Al4Ba [Fmmm] was studied in PBEsol (remark: doubtful: the k-mesh, or the interpolation on it, may be too coarse), where its lattice parameter a equals 6.361 Å and its unit-cell parameter b equals 6.400 Å.
Within PBEsol, Mg3Sb2 [P-3m1] (at 4 GPa) is found to have a lattice parameter a of 4.449 Å, a lattice parameter c of 6.986 Å, a calculated density of 4.389 g/cm3, a ⟨dNN⟩ of 2.814 Å, a shortest Mg nearest-neighbour distance of 2.770 Å and a largest Mg–ligand distance in the first coordination shell of 3.158 Å. In experiments on Mg3Sb2 (P-3m1) at ambient pressure, the density is 4.09 g/cm³. In experiments on Mg3Sb2 (trigonal, CaAl2Si2-type, P-3m1) at ambient pressure, a = 4.562, c = 7.229 Å (299.45 K, synchrotron powder XRD).
TiWN [P3m1] was studied in PBEsol, where its lattice parameter a equals 2.979 Å, its lattice parameter c equals 4.654 Å, its calculated density equals 11.41 g/cm3 and its ⟨dNN⟩ equals 2.073 Å.
sodium chloride (NaCl) was studied in PBEsol, where its lattice parameter a equals 5.604 Å, its calculated density equals 2.206 g/cm3 and its ⟨dNN⟩ equals 2.802 Å. As measured, NaCl (Fm-3m) has a = 5.65 Å and a density of 2.165 g/cm³ (rock salt).
B2NP [Cm] (uniaxially strained by -0.75% along [010]) was studied in r2SCAN+D3(BJ), where its lattice parameter a equals 5.747 Å, its unit-cell parameter b equals 2.737 Å, its lattice parameter c equals 4.955 Å, its calculated density equals 2.897 g/cm3, its ⟨dNN⟩ equals 1.607 Å and its shortest N nearest-neighbour distance equals 1.506 Å.
Within PBEsol, zinc selenide (ZnSe) is found to have a lattice parameter a of 5.630 Å, a calculated density of 5.371 g/cm3, a ⟨dNN⟩ of 2.438 Å, a shortest Zn nearest-neighbour distance of 2.438 Å and a largest Zn–ligand distance in the first coordination shell of 2.438 Å. Experimentally, it has a = 5.669 Å (cubic) and a density of 5.27 g/cm³ (Irtran 4).
Within r2SCAN, cubic potassium antimonide is found to have a lattice parameter a of 8.459 Å, a calculated density of 2.624 g/cm3 and a ⟨dNN⟩ of 3.663 Å. Experimentally, it has a = 8.493 Å (cubic, BiF3 type) and a density of 2.59 g/cm³ (cubic, BiF3 type, X-ray density).
wurtzite GeSi (biaxial ε∥ = -1.6%, (0001) plane) was studied in r2SCAN, where its lattice parameter a equals 3.841 Å, its lattice parameter c equals 6.481 Å, its calculated density equals 4.040 g/cm3, its ⟨dNN⟩ equals 2.369 Å, its shortest Ge nearest-neighbour distance equals 2.369 Å and its largest Ge–ligand distance in the first coordination shell equals 2.406 Å.
delafossite silver indium oxide (under 16 GPa pressure) was studied in PBEsol, where its lattice parameter a equals 3.121 Å, its lattice parameter c equals 18.63 Å, its calculated density equals 8.076 g/cm3, its ⟨dNN⟩ equals 2.033 Å, its shortest O nearest-neighbour distance equals 2.008 Å and its largest O–ligand distance in the first coordination shell equals 2.109 Å. When AgInO2 (3-layer polytype, R-3m) at ambient pressure is measured, a = 3.276, c = 18.875 Å (powder X-ray diffraction).
LaNi2P2 [I4/mmm] was studied in PBEsol, where its lattice parameter a equals 3.962 Å, its lattice parameter c equals 9.502 Å, its calculated density equals 7.087 g/cm3 and its ⟨dNN⟩ equals 2.440 Å. As measured, it has a = 4.007, c = 9.632 Å (295 K, X-ray diffraction).
RhRu [R-3m] was studied in PBEsol, where its lattice parameter a equals 2.660 Å, its lattice parameter c equals 13.13 Å, its calculated density equals 12.62 g/cm3 and its ⟨dNN⟩ equals 2.660 Å.
Al2InN3 [P3m1] was studied in PBEsol, where its lattice parameter a equals 3.229 Å, its lattice parameter c equals 8.017 Å, its calculated density equals 4.835 g/cm3 and its ⟨dNN⟩ equals 1.922 Å.
cubic BaSnO3 [Pm-3m] (at 10 GPa) was studied in PBEsol, where its lattice parameter a equals 4.050 Å, its calculated density equals 7.598 g/cm3, its ⟨dNN⟩ equals 2.193 Å, its shortest O nearest-neighbour distance equals 2.025 Å, its largest O–ligand distance in the first coordination shell equals 2.025 Å and its change in cell volume equals -5.537 %. Measurements on BaSnO3 (cubic perovskite, Pm-3m) at ambient pressure find a = 4.101 Å (powder, X-ray diffraction). Measurements on BaSnO3 (cubic, Pm-3m) at ambient pressure find a density of 7.24 g/cm³ (298 K).
Within PBEsol, AlN2Sc [P3m1] (biaxial ε∥ = -3%, (0001) plane) is found to have a lattice parameter a of 3.228 Å, a lattice parameter c of 5.297 Å, a calculated density of 3.473 g/cm3, a ⟨dNN⟩ of 1.927 Å, a shortest Al nearest-neighbour distance of 1.883 Å and a largest Al–ligand distance in the first coordination shell of 1.943 Å.
Within PBEsol, T2-Al2C2Mg is found to have a lattice parameter a of 3.375 Å, a lattice parameter c of 5.772 Å, a calculated density of 2.983 g/cm3, a ⟨dNN⟩ of 2.101 Å, a shortest C nearest-neighbour distance of 2.003 Å and a largest C–ligand distance in the first coordination shell of 2.198 Å. As measured, Al2C2Mg (P-3m1) has a = 3.368 Å.
BaCu2S2 [I4/mmm] was studied in r2SCAN, where its lattice parameter a equals 3.887 Å, its lattice parameter c equals 12.64 Å, its calculated density equals 5.714 g/cm3 and its ⟨dNN⟩ equals 2.565 Å. Experiment gives BaCu2S2 (I4/mmm) a = 3.91 Å.